DFT results

Ga<sub>4</sub>P<sub>3</sub>Sb [I-42m] | rSCAN | theoretical smallest direct gap: 1.266 eV
In2AlP2As [I-4m2] | DFT (LDA) | theoretical smallest direct gap: 0.978 eV
Zn<sub>4</sub>Se<sub>3</sub>Te [Pmm2] | SOGGA11-X | theoretical smallest direct gap: 3.929 eV
α-silver gallium oxide | GW (G₀W₀@PBEsol) | theoretical smallest direct gap: 3.100 eV; vs experiment: AgGaO2 (β, cristobalite structure, Pna21): band gap = 2.18 eV
HfZrO<sub>4</sub> (HZO) [I-4m2], +1.5% biaxial strain in (001), no Poisson relaxation | DFT (r2SCAN) | theoretical smallest direct gap: 4.692 eV
Ca3SiO [Imma], -3.6% uniaxial strain along [010] | ωB97X | theoretical smallest direct gap: 3.759 eV; vs experiment: unstrained Ca3SiO (Imma): band gap = 0.87 eV (powder, diffuse reflectance)
scheelite-type lanthanum arsenate | rev-vdW-DF2 | theoretical smallest direct gap: 3.880 eV
Hf3PtS3Se5 [P3m1], -1% biaxial strain in the (0001) plane | hybrid DFT (HSE06) | theoretical smallest direct gap: 1.632 eV
Te (tellurium) [P3<sub>1</sub>21], under 0.5 GPa | hybrid DFT (HSE06) | theoretical smallest direct gap: 0.834 eV; vs experiment: Te (P3121) at ambient pressure: band gap = 0.33 eV (0 K)
PdSe<sub>2</sub> (palladium diselenide) [P2<sub>1</sub>/c], biaxially strained by -2% in the (001) plane | optB88-vdW | theoretical smallest direct gap: 0.396 eV
InAsS3 [C2/m] | sX-LDA | theoretical smallest direct gap: 1.630 eV
In<sub>2</sub>C<sub>3</sub>N<sub>6</sub> [C2/m], -3% [100] uniaxial strain | GW (G₀W₀@r²SCAN) | theoretical smallest direct gap: 3.479 eV
Cd<sub>2</sub>SnGeN<sub>4</sub> [I-4], at the lattice parameters of Zn<sub>2</sub>SnGeN<sub>4</sub> | DFT-PBEsol | theoretical smallest direct gap: 0.649 eV
BaNiF6 [R-3] | evGW0@r²SCAN | theoretical smallest direct gap: 6.176 eV
BaSrSe2O6 [R-3], under uniaxial strain of +1.5% in the [1-100] direction | DFT (r2SCAN) | theoretical smallest direct gap: 4.980 eV
Al<sub>4</sub>P<sub>3</sub>As [Pmm2] | AM05 | theoretical smallest direct gap: 1.395 eV
Cd5HgS5Se [P3m1] | DD-RSH-CAM | theoretical smallest direct gap: 1.583 eV
SiBiSe3 [R-3] | HSE06+D3(BJ) | theoretical smallest direct gap: 1.139 eV | hole mass (harmonic mean over directions): 0.331 m_e
SrMgSeTe [R3m] | hybrid DFT (HSE06) | theoretical smallest direct gap: 2.600 eV
HgGa2S2Se2 [C2], at 2 GPa | hybrid DFT (HSE06) | theoretical smallest direct gap: 2.236 eV
Ca<sub>6</sub>S<sub>5</sub>Se [C2/m], -3% strain along the [100] axis, no transverse cell relaxation | DFT-PBEsol | theoretical smallest direct gap: 2.660 eV
LaSF [P-6m2] | hybrid DFT (HSE06) | theoretical smallest direct gap: 2.502 eV; vs experiment: LaSF (P4/nmm): optical gap = 2.8 eV (at an unstated temperature)
MgAuGaSe<sub>3</sub> [Cm], at the lattice parameters of MgAgGaSe<sub>3</sub> | HISS | theoretical smallest direct gap: 1.104 eV
BaSr<sub>3</sub>O<sub>4</sub> [Pm-3m], under 6 GPa | hybrid DFT (HSE06) | theoretical smallest direct gap: 3.689 eV
TlPO<sub>4</sub> (thallium(III) phosphate) [I-4] | hybrid DFT (HSE06) (remark: doubtful: it relaxed to a cell whose proportions differ from the given one's by over 8%) | theoretical smallest direct gap: 4.451 eV | hole mass (harmonic mean over directions): 3.102 m_e
stannite Cu2CdSnSe4 [I-42m], +1.5% uniaxial strain along [001] | hybrid DFT (HSE06) | theoretical smallest direct gap: 0.725 eV | energy relative to the unstrained cell: 0.743 meV/atom | uniaxial stress, positive in tension: 0.520 GPa; vs experiment: unstrained Cu2CdSnSe4 (I-42m): band gap = 0.9 eV
YGaV<sub>2</sub>O<sub>8</sub> [I-4], at the lattice parameters of YScV<sub>2</sub>O<sub>8</sub> | TASK | theoretical smallest direct gap: 2.594 eV
stannite copper cadmium tin sulfide, +2.4% [001] uniaxial strain | hybrid DFT (HSE06) | theoretical smallest direct gap: 1.202 eV | energy relative to the unstrained cell: 1.694 meV/atom | uniaxial stress, positive in tension: 1.080 GPa; vs experiment: unstrained Cu2CdSnS4 (tetragonal, I-42m): band gap = 1.4 eV
MgZn4Te5 [I-4] | r²SCAN+D4 | theoretical smallest direct gap: 2.019 eV
Cs<sub>2</sub>OsO<sub>2</sub>F<sub>4</sub> [C2/m] | hybrid DFT (HSE06) | theoretical smallest direct gap: 3.170 eV
HfZr<sub>2</sub>C<sub>3</sub> [P3m1], biaxially strained by -0.8% in the (0001) plane | LDA (VWN) | theoretical smallest direct gap: 0.415 eV
InBPSb [R3m], -1.5% uniaxial strain along [0001] | DFT (LDA) | theoretical smallest direct gap: 0.545 eV